Simulation summary

F6NaRbZr [P312, No. 149] | DFT (PBEsol) | mean electron mass 1.03 m_e
AgAs2GePSi [P1, No. 1] | SevenNet-0 (machine-learned potential) (remark: doubtful: it relaxed to a cell whose proportions differ from the given one's by over 8%) | highest zone-centre vibration of the computed cell 404.4 cm⁻¹ | energy of mixing from AgGeSiP3 and AgGeSiAs3 in the Cm structure -24.29 meV/atom
MoNi2Ru2 [I4mm, No. 107] | vdW-DF3-opt2 | theoretical band gap 0.0 eV
CsI3V [P63/mmc, No. 194] | DFT (r2SCAN) (remark: not the ground state) | largest spin moment on one atom 2.796 μB; vs experiment: ordered moment = 1.6 μB (CsNiCl3 type, for V, extrapolated to 0 K)
Al2Se3 [Cc, No. 9] | PET-OMAD-S+D3(BJ) (machine-learned potential) | energy of formation -0.7 eV/atom; vs experiment: formation enthalpy = -569 kJ/mol (298 K, thermochemical tables)
GeMg6O8 [Fm-3m, No. 225], at p = 12 GPa | evGW0@r2SCAN | theoretical smallest direct gap 8.044 eV
Cd3HgO4 [Pmmm, No. 47], under uniaxial strain of +3% in the [010] direction | hybrid DFT (HSE06) | theoretical band gap 0.0 eV
AsLi3 [P63/mmc, No. 194] | DFT (PBEsol) | energy of formation -0.7 eV/atom; vs experiment: formation enthalpy = -340 kJ/mol
Na2Rh [Fm-3m, No. 225], at p = 1 GPa | DFT (r2SCAN) (remark: doubtful; without LO-TO splitting) | top optical phonon 169 cm-1
Ag2Cu2Al7In [Fmm2] | DFT (r2SCAN) | density 5.055 g/cm³ | mean distance to the nearest neighbour 2.512 Å | lattice constant a 8.317 Å | lattice constant b 8.326 Å | lattice constant c 12.27 Å | mean distance from In to its 10 nearest neighbours 2.855 Å
AgScSe2 [R3m, No. 160], under uniaxial strain of +3% in the [0001] direction, other dimensions fixed | N12-SX | theoretical band gap 1.7 eV
CN2Ti6Zr3 [C2/m, No. 12], biaxial ε∥ = +1.6%, (001) plane | DFT (r2SCAN) (remark: without LO-TO splitting) | top optical phonon 638 cm-1
I6LiRbTe [P312, No. 149] | r2SCAN+D3(BJ) | theoretical smallest direct gap 2.163 eV
LiPt5 [C2/m, No. 12] | DFT (PBEsol) | energy of formation -0.2 eV/atom
O4PSc [Cmmm, No. 65] | DFT (r2SCAN) | energy of formation -2.6 eV/atom
CuRhYZn [F-43m, No. 216], using the YRhPdZn cell parameters | r2SCAN+D3(BJ) | density of states within about 0.2 eV of the Fermi level 0.552 states/eV per atom | mean Fermi velocity 5.801 10⁵ m/s
TaAs2 [P6422] | OFR2 | energy of formation -0.1 eV/atom
Ag2S2Te2TiZn [Fmm2, No. 42] | r2SCAN+SOC (remark: doubtful: the gap is so narrow that the bands may be crossed or inverted) | theoretical band gap 0.1 eV
rock-salt CdSe | hybrid DFT (HSE06) | theoretical smallest direct gap 1.791 eV; vs experiment: CdSe (hexagonal, P63mc): band gap = 1.74 eV
Ba2CaV2O8 [R-3m] | AK13 | theoretical band gap 4.3 eV
AgCu2PS4 [Pmn21, No. 31], under uniaxial strain of +2.4% in the [010] direction | BEEF-vdW | energy relative to the unstrained cell 2.085 meV/atom | uniaxial stress, positive in tension 1.489 GPa
Mo3Nb5 [P4/mmm, No. 123], biaxial ε∥ = -2%, (100) plane | DFT (LDA) | density of states within about 0.2 eV of the Fermi level 0.739 states/eV per atom
KInO2 [P63/mmc] | HLE16 (remark: doubtful) | hole mass (harmonic mean over directions) 2.583 m_e
HgMgTe2 [P3m1, No. 156] | hybrid DFT (HSE06) | theoretical smallest direct gap 0.995 eV